At the rVV10 level, In3Al2P5 in I-4m2 (+2% biaxial strain in the (001) plane) shows a volume per atom of 25 A^3/atom. According to WC, Zn₂Ag₂Y in I4/mmm, #139 has a volume per atom of 19 A^3/atom. At the DFT (PBEsol) level, TlRbGe₂Cl₆ in R3, #146 shows a volume per atom of 29 A^3/atom. At the r2SCAN+SOC level, AuRu₂Sc₃ in P4/mmm, #123 shows a volume per atom of 17 A^3/atom. At the DFT (r2SCAN) level, Ba4ZnCd in P2/m shows a volume per atom of 45 A^3/atom. At the PET-OMat-S (machine-learned potential) level, CdSb₂ in Pna2₁, #33 shows a volume per atom of 37 A^3/atom. According to DFT (PBEsol), LiNaH₂S₂ in C2, #5 has a volume per atom of 18 A^3/atom. According to PBEsol+U, ZnMgO₂ in I4₁/amd, #141 (pressure: 5 GPa) has a volume per atom of 9 A^3/atom. According to DFT (PBEsol), bismuth niobate in C2/c, #15 (+1% (001) biaxial strain) has a volume per atom of 13 A^3/atom. Experiment gives unstrained BiNbO4 (P-1) a volume of 13.55 Å³/atom (diffraction). According to hybrid DFT (HSE06), PtLaGe in Fdd2, #43 has a volume per atom of 23 A^3/atom. At the DFT (r2SCAN) level, Ga₂ZnSe₂S₂ in C2, #5 shows a volume per atom of 22 A^3/atom. At the DFT (PBEsol) level, CoGeN₂ in P6₃/mmc, #194 shows a volume per atom of 10 A^3/atom. According to MS2, RhScLiSb in F4̄3m, #216 has a volume per atom of 16 A^3/atom. At the optB88-vdW level, CuZn2AlS4 in I-42m shows a volume per atom of 20 A^3/atom. At the MACE-MPA-0 (machine-learned potential) level, Sc₂BaS₂Se₂ in Cccm, #66 shows a volume per atom of 31 A^3/atom. At the PBEsol+D3 level, β-gallium(III) selenide in Cc, #9 (+3% (010) biaxial strain) shows a volume per atom of 25 A^3/atom. As measured, unstrained Ga2Se3 (Cc) has a volume of 24.56 Å³/atom (diffraction).